| compound | space group | system | method | remark | result | observed |
|---|---|---|---|---|---|---|
| Cu1 Li1 O1 | I4/mmm | - | rVV10+U | - | calculated Eg 2.15 eV | - |
| F6 Na1 Ru1 | R3̄ | biaxial ε∥ = +0.5%, (0001) plane | DFT (PBEsol) | doubtful: it relaxed to a cell whose proportions differ from the given one's by over 8% | frequency of the lowest Γ-point optical mode (negative values denote imaginary frequencies) 40.22 cm^-1 | - |
| ScAsSe3 | P21/m | - | DFT (PBEsol) | - | theoretical density 4.982 g/cm^3; mean NN distance 2.622 Å; a 6.685 Å; lattice parameter b 3.781 Å; unit-cell edge length c 9.644 Å; angle β between the conventional lattice vectors a and c 102.7 ° | - |
| Al2 Ga3 P3 Se3 | Pm | - | DFT-LDA | - | reciprocal of the direction-averaged inverse hole effective mass 0.566 m0; mixing enthalpy with respect to Pmm2 Ga₅P₃Se₃ and Pmm2 Al₅P₃Se₃ -2.432 meV atom⁻¹ | - |
| Ca1 F8 Y2 | C2/m | - | DFT (r2SCAN) | - | formation energy per atom -4.34 eV per atom | - |
| C7 Si1 | R3m | - | DFT-LDA | - | formation energy per atom 0.34 eV per atom | - |
| S3 Se2 Sn4 Sr1 | Immm | with the lattice vectors of SrPb₄Se₂S₃ | evGW0@PBEsol | - | calculated Eg 0.55 eV | - |
| Al3 Ir5 | Cmmm | - | r²SCAN+SOC | doubtful: it includes the strain energy of another functional's geometry | formation energy per atom -0.62 eV per atom | - |
| Cu1 Hf3 Ir2 | P4/mmm | - | DFT (r2SCAN) | - | DOS within ~0.2 eV of EF 0.624 states/eV per atom | - |
| Ba1 O6 Sb2 | P4/mmm | biaxial ε∥ = +2%, (001) plane | hybrid DFT (HSE06) | - | frequency of the lowest Γ-point optical mode (negative values denote imaginary frequencies) 119.7 cm^-1 | - |
| Ge5 Pt4 Si3 | P4̄3m | - | SevenNet-l3i5 (machine-learned potential) | - | Voigt–Reuss–Hill shear modulus 9.99 GPa; isotropic Young's modulus in the Voigt–Reuss–Hill (VRH) scheme 29.18 GPa; highest Γ-point phonon frequency of the simulation cell 263.6 cm^-1; mixing enthalpy with respect to Fm3̄m PtSi₂ and Fm3̄m PtGe₂ 15.05 meV atom⁻¹; Poisson's ratio (Hill) 0.461; vL (polycrystal) 3.750 km s⁻¹ | - |
| Se1 V3 | Pm3̄n | - | MS-PBEl | - | calculated Eg 0.00 eV | - |
| Ca1 Ga4 P4 S1 | R3m | - | DFT (PBEsol) | - | calculated Eg 0.92 eV | - |
| Pd2 Zn1 Zr1 | P6₃/mmc | - | optB88-vdW | - | DOS within ~0.2 eV of EF 0.535 states/eV per atom | - |
| Pd4 S1 | P4̄2₁c | - | hybrid DFT (HSE06) | - | formation energy per atom -0.34 eV per atom | formation enthalpy -67 kJ/mol (298 K) |
| Mg2CdTeSe2 | P21 | - | r²SCAN+D3(BJ)-ATM | - | reciprocal of the direction-averaged inverse hole effective mass 0.498 m0; highest Γ-point phonon frequency of the simulation cell 291.1 cm^-1 | - |
| Mg6GeO8 | Fm-3m | - | PET-OMAD-S (machine-learned potential) | - | frequency of the lowest Γ-point optical mode (negative values denote imaginary frequencies) 204.6 cm^-1; Tr(κL)/3 at 300 K 14.37 W/m·K; directionally averaged lattice thermal conductivity at 300 K without isotope scattering 14.79 W/m·K | - |
| Al2 As3 In4 Sb3 | P3m1 | with the lattice vectors of In₄Ga₂As₃Sb₃ | DFT (r2SCAN) | - | frequency of the lowest Γ-point optical mode (negative values denote imaginary frequencies) 26.39 cm^-1 | - |
| zinc-blende GaN | F4̄3m | uniaxial [111] strain of +2.25%, laterally clamped | revPBE0 | - | calculated Eg 3.49 eV | unstrained GaN (zincblende, F-43m): band gap 3.3 eV (0 K, direct) |
| Ru4Al7In5 | Cm | - | DFT (r2SCAN) | - | cell volume per atom 19.1 Å³ per atom | - |
| Ga2S2Te | I41md | +1.5% biaxial strain in the (110) plane | DFT (PBEsol) | without LO-TO splitting | highest optical phonon frequency at Γ 370 cm^-1 | - |
| Al4 C2 S1 Se1 | I4̄ | - | PET-OMat-S (machine-learned potential) | - | frequency of the lowest Γ-point optical mode (negative values denote imaginary frequencies) 161.8 cm^-1 | - |
| Ag10PtAu | Fmmm | -1.5% biaxial strain in the (100) plane | HSEsol | - | DOS within ~0.4 eV of EF 0.222 states/eV per atom; total energy per atom referenced to zero strain 3.948 meV atom⁻¹; ⟨σ∥⟩ (tension positive) -2.537 GPa | - |
| Cd3 Se4 Zn1 | I4̄2m | - | PET-OMAD-S (machine-learned potential) | without LO-TO splitting | highest optical phonon frequency at Γ 205 cm^-1 | - |
| Zr3In2Al | P4/mmm | - | DFT (r2SCAN) | - | ρλ along the c-axis 38.12 10⁻¹⁶ Ω m² | - |
| At1 S1 Sb1 | P2₁/m | - | DFT-LDA | - | bulk modulus B 20 GPa | - |
| Gd1 O4 Ta1 | P2/c | - | DFT (PBEsol) | - | cell volume per atom 12.4 Å³ per atom | volume 12.61 Å³/atom (diffraction) |
| Sc3Sn | P63/mmc | - | r²SCAN+SOC | - | DOS within ~0.2 eV of EF 1.651 states/eV per atom | - |
| Bi1 Hg1 O1 Se1 | C2 | - | TASK | - | conduction-band effective mass 0.33 m0 | - |
| Ag2 Bi1 Ni3 | P6̄m2 | - | HISS | without LO-TO splitting | highest optical phonon frequency at Γ 239 cm^-1 | - |
| Al1 Hf4 In1 | P6̄m2 | - | SOGGA11 | - | calculated Eg 0.00 eV | - |
| Ca3 I2 Mg1 P1 Sb1 | Pm | - | DFT (PBEsol) | - | bulk modulus B 30 GPa | - |